Calculated properties

Calculations on Eu3In2P4 in Pnnm with HSE06+D3 yield a ΔEf of -1.02 eV atom⁻¹.
With PBE, we obtain for Zn3In2S6 in P3m1 a cell volume per atom of 22.2 Å³ per atom. Experimentally, it has a volume of 22.29 Å³/atom (diffraction).
Calculations on alpha-ZrSi in Pnma with BEEF-vdW yield a cell length a of 7.018 Å, a lattice parameter b of 3.793 Å and a c-axis length of 5.317 Å. Measurements on ZrSi (Pnma) find a = 6.968, b = 3.778, c = 5.291 Å (diffraction, on the paper's own axes).
Calculations on hcp Re in P6₃/mmc with vdW-DF-cx yield an elastic stiffness coefficient c33 of 710 GPa, an elastic stiffness coefficient c44 of 165 GPa and an elastic stiffness coefficient c66 of 180 GPa. As measured, it has a C33 of 682.7 GPa (single crystal, 298 K), a C44 of 160.54 GPa (hcp, single crystal, 298 K, adiabatic) and a C66 of 171.4 GPa (hexagonal, single crystal, 298 K).
Calculations on monoclinic NiP₂ in C2/c (geometry optimized with r2SCAN) with HSE06 with spin-orbit coupling yield a computed electronic band gap of 1.09 eV. When NiP2 (C2/c) is measured, the band gap is 0.5 eV (monoclinic, polycrystal, thermal gap, extrapolated to 0 K, resistivity versus temperature).
Calculations on cotunnite-type BaI₂ with r²SCANh yield a cell volume per atom of 43.1 Å³ per atom. Experimentally, BaI2 (Pnma) has a volume of 42.18 Å³/atom (diffraction).
With PBE0, we obtain for CaFeSi2O6 in C2/c an elastic stiffness coefficient c33 of 258 GPa, an elastic stiffness coefficient c44 of 66.8 GPa and an elastic stiffness coefficient c66 of 22.6 GPa.
With r²SCAN+rVV10, we obtain for MgCu2-type HfMo₂ a ΔEf of -0.16 eV atom⁻¹. When it is measured, the formation enthalpy is -19.2 kJ/mol (powder, high-temperature direct synthesis calorimetry).
Calculations on OsAl₂ in I4/mmm with vdW-DF-cx yield a ΔEf of -0.53 eV atom⁻¹.
Calculations on huebnerite MnWO₄ with HSE06+D3 (remark: D3 may have made this false; without LO-TO splitting) yield a highest optical phonon frequency at Γ of 911 cm⁻¹. Experimentally, MnWO4 (P2/c) has a highest zone-centre phonon of 885 cm⁻¹ (Raman scattering).
Calculations on cubic Sc₂O₃ (at the r2SCAN+rVV10 geometry) with r2SCAN yield an ε∞ of 4.26. In experiments on Sc2O3 (Ia-3), the electronic permittivity is 4 (from n squared).
Calculations on GdAgGe in P6̄2m with PBEsol (remark: in its own antiferromagnetic order) yield a net magnetic moment μ of 0.00 μB per atom.
Calculations on BaTe₄O₉ in C2/c with B3LYP yield a cell length a of 20.579 Å, a lattice parameter b of 4.637 Å, a c-axis length of 23.642 Å and a β of 112.96 °.
Calculations on tetragonal TlSe in I4/mcm with r²SCAN0 yield a computed electronic band gap of 1.63 eV. Experimentally, it has a band gap of 0.75 eV (tetragonal).
With HSE06, we obtain for Heusler Ni₂TaAl a cell volume per atom of 13.1 Å³ per atom.
With PBE, we obtain for PrPt2 in Fd-3m a cell volume per atom of 20.1 Å³ per atom. As measured, it has a volume of 19.09 Å³/atom (diffraction).
With vdW-DF2, we obtain for hcp Dy in P6₃/mmc a cell volume per atom of 33.2 Å³ per atom. Experiment gives it a volume of 31.52 Å³/atom (diffraction).
With HSEsol, we obtain for MnPS₃ in C2/m a ΔEf of -0.72 eV atom⁻¹.
Calculations on LaTi₂Al₂₀ in Fd3̄m with r²SCAN+D3 yield a ΔEf of -0.24 eV atom⁻¹.
With optB88-vdW, we obtain for monoclinic GaTe in C2/m (remark: without LO-TO splitting) a highest optical phonon frequency at Γ of 267 cm⁻¹. In the lab, GaTe (C2/m) shows a highest zone-centre phonon of 283 cm⁻¹ (monoclinic layered, single crystal, 300 K, micro-Raman).
With G0W0@r²SCAN, we obtain for CsSbS₂ in P2₁/c (at the r2SCAN+rVV10 geometry) a computed electronic band gap of 3.15 eV.
Calculations on zinc-blende CuBr with B3LYP yield a ΔEf of -0.56 eV atom⁻¹. Measurements on CuBr (F-43m) find a formation enthalpy of -105 kJ/mol (cubic).
With MS2, we obtain for gray As in R-3m a computed electronic band gap of 0.00 eV. As measured, As (amorphous) has a band gap of 1.18 eV (300 K).
With PBEsol, we obtain for α-P4S3 in Pnma a cell volume per atom of 24.6 Å³ per atom. In the lab, it shows a volume of 24.29 Å³/atom (diffraction).